When Nb5Si3 (I4/mcm) is measured, the volume is 16.03 Å³/atom (diffraction). DFT-PBE predicts that Mn5Si3-type Nb5Si3 has a volume per atom of 16.3 Å³/atom.
PBE+U predicts that orthorhombic F5 Rb1 V1 [Pmc2_1] has a largest local spin magnetic moment μ_spin of 0.990 Bohr magnetons.
rigid-ion Morse (force field) gives Ca2TiZrO6 [P4/mcc] a volume per atom of 12.3 Å³/atom.
BKS (force field) predicts that coesite (SiO2) (ε_biax = +2.25% in the (001) plane, all other strains zero) has an E(ε) − E(0) of 11.23 meV per atom and a direction-averaged in-plane stress σ_ip (positive for tension) of 6.805 GPa.
DFT (r2SCAN) gives a freestanding sheet of As1 Sb1 Se1 Te2 a calculated direct gap E_g,dir of 0.754 eV.
When WN (P-6m2) is measured, the bulk modulus is 383 GPa. PET-MAD-S 1.6 (machine-learned potential) gives WN [P63mc] a bulk elastic modulus of 261 GPa.
PBE+U predicts that orthorhombic Al1 Ba2 Fe1 O5 [Imma] has a lattice parameter a of 5.764 Å, a unit cell dimension b of 15.33 Å and a c-axis lattice parameter of 5.949 Å.
MACE-MPA-0+D3(BJ) (machine-learned potential) gives rhombohedral Cs1 Li1 Nb2 O6 [R3] a bulk elastic modulus of 49 GPa.
DFT-PBEsol predicts that hexagonal Hf9 S1 W4 [P6_3/mmc] (+2% (0001) biaxial strain) has a volume per atom of 19.8 Å³/atom.
rigid-ion Morse (force field) predicts that orthorhombic O8 Si1 Sn1 Ti2 [Pmmm] (remark: without LO-TO splitting) has an ω_max(Γ) of 943 cm⁻¹.
DFT (r2SCAN) gives tetragonal F1 Mn1 O3 Sr2 [P4/nmm] a calculated band gap on the k-point mesh, which may exceed the true gap (0 if below 0.1 eV) of 0.00 eV.
Experiment gives unstrained GaAs (ZnS type, F-43m) a band gap of 1.35 eV (298 K). B3LYP predicts that wurtzite GaAs [P63mc] (+3.6% uniaxial strain along [0001], other dimensions held) has a calculated VBM–CBM gap of 1.20 eV.
PET-OMat-S (machine-learned potential) gives trigonal Au1 Cu5 Sn6 [P-3m1] (uniaxial [0001] strain of -1.5%) a volume per atom of 20.0 Å³/atom.
DFT-PBEsol gives MnFeNi2 [Imm2] (+1% biaxial strain in the (001) plane) a maximum distance from Mn to its first-shell neighbors of 2.495 Å and a lattice strain Δd/d_0 of the (001) planes of -1.062 %.
In the lab, Ag2 Ba1 S2 (P-3m1) shows a volume of 23.97 Å³/atom (diffraction). MACE-MPA-0 (machine-learned potential) predicts that trigonal Ag2 Ba1 S2 [P-3m1] has a volume per atom of 24.8 Å³/atom.
PBEsol+U gives cubic perovskite CaMoO3 [Pm-3m] (on the lattice of SrMoO3) a density of states within about 0.2 eV of the Fermi energy of 0.364 states/eV per atom.